| crystal | symmetry | case | method | remark | highest phonon wavenumber at q = 0 (without LO–TO splitting) [cm⁻¹] | lab value |
|---|---|---|---|---|---|---|
| gallium telluride (GaTe) | R-3m | uniaxial strain ε = +0.75% along [11-20] | r²SCAN+D3(BJ) | without LO-TO splitting | 290 | unstrained GaTe (C2/m): highest zone-centre phonon = 284 cm⁻¹ (Raman scattering) |
| Ti2CuGe | P4/mmm | -0.5% (001) biaxial strain | optB88-vdW | without LO-TO splitting | 301 | - |
| FrRb3Br4 | Cmmm | - | PET-MAD-S 1.6 (machine-learned potential) | without LO-TO splitting | 89 | - |
| CsNa2BiBr6 | R3 | +2.4% (0001) biaxial strain | PBEsol | without LO-TO splitting | 162 | - |
| CaCo2SiP | I4mm | - | PBEsol | without LO-TO splitting | 394 | - |
| Na5Ge2 | R-3m | - | HSE06 | without LO-TO splitting | 201 | - |
| ordered Ga0.25Al0.75As0.25Sb0.75 | Amm2 | 4 GPa | PET-OMAD-S (machine-learned potential) | without LO-TO splitting | 370 | - |
| ordered Cd0.5Hg0.5Se0.5Te0.5 | Pm | uniaxial strain ε = -0.8% along [001] | MACE-MPA-0 (machine-learned potential) | without LO-TO splitting | 161 | - |
| ScRhFeCd | F-43m | - | LDA | without LO-TO splitting | 226 | - |
| Ti2Pd2GeSi | R3m | +2.4% biaxial strain in the (0001) plane, other dimensions held | r2SCAN | without LO-TO splitting | 304 | - |
| AgIn2AsS2 | I-4m2 | 1 GPa | LDA | without LO-TO splitting | 305 | - |
| Na6OTe2 | P-3m1 | - | r2SCAN | without LO-TO splitting | 375 | - |
| SrIrGe2 | R-3m | +2.25% (0001) biaxial strain | PET-OMAD-S (machine-learned potential) | without LO-TO splitting | 177 | - |
| NiCu3Al4 | P4/mmm | - | HSE06 | without LO-TO splitting | 350 | - |
| epsilon-Ag3Sn | Pmmn | +2% (001) biaxial strain, out-of-plane dimension fixed | r2SCAN | without LO-TO splitting | 134 | - |
| antiperovskite Mn4N | Pm-3m | - | HSE06 | without LO-TO splitting | 554 | - |